DFT results

Within r2SCAN+D3(BJ), TeSe<sub>2</sub> (space group C2, No. 5) (uniaxially strained by -1% along [010]) is found to have an atomic volume of 29 Å^3/atom.
Within optB86b-vdW, Ir<sub>2</sub>ZrSSe<sub>5</sub> (space group Cm, No. 8) is found to have a density of states within about 0.2 eV of the Fermi energy of 0.475 states/eV per atom.
Mo<sub>2</sub>V (space group I4/mmm, No. 139) was studied in r2SCAN, where its calculated bandgap equals 0.0 eV.
AuCaO<sub>2</sub> (space group C2/m, No. 12) was studied in mBJ, where its calculated lowest direct bandgap equals 2.022 eV.
La3YTe4F4 (space group P2/m) was studied in r2SCAN, where its atomic volume equals 28 Å^3/atom.
ordered Mg<sub>0.25</sub>Zn<sub>0.25</sub>Cd<sub>0.5</sub>Te (space group Cm, No. 8) was studied in PBEsol (remark: doubtful), where its ε<sub>s</sub> equals 11.
trimanganese silicide (space group P6<sub>3</sub>/mmc, No. 194) (at the lattice parameters of Mn<sub>3</sub>Ge) was studied in PBEsol, where its lowest zone-center optical phonon frequency (negative if imaginary) equals 140.2 cm-1.
Within HSE06+BSE, V<sub>2</sub>HfBaO<sub>8</sub> (space group P-3m1, No. 164) (under biaxial strain of +1% in the (10-10) plane) is found to have a binding energy of the first direct exciton of 1.330 eV, a first bright exciton energy E<sub>X</sub> of 3.338 eV and a BSE refractive index at 589 nm of 2.042.
Within SevenNet-0 (machine-learned potential), AgCaCl<sub>3</sub> (space group P-31m, No. 162) (remark: doubtful: it relaxed to a cell whose proportions differ from the given one's by over 8%) is found to have a formation energy per atom of -1.7 eV/atom.
Within rMS-RPBEl, AgCaP (space group P6<sub>3</sub>/mmc, No. 194) is found to have an atomic volume of 22 Å^3/atom. When AgCaP (P-62m) is measured, the volume is 19.93 Å³/atom (diffraction).
Within HSE06, SrGeSe<sub>2</sub> (space group Cm, No. 8) is found to have a calculated bandgap of 1.8 eV.
Within PBEsol, molybdenum tetraboride (space group P6<sub>3</sub>/mmc, No. 194) is found to have a density of states within about 0.2 eV of the Fermi energy of 0.131 states/eV per atom, a shear modulus (VRH average) of 222.6 GPa, a Hill Young's modulus E<sub>H</sub> of 532.6 GPa, a single-crystal elastic constant C11 of 535.6 GPa, a single-crystal elastic constant C12 of 127.2 GPa and a single-crystal elastic constant C13 of 110.7 GPa.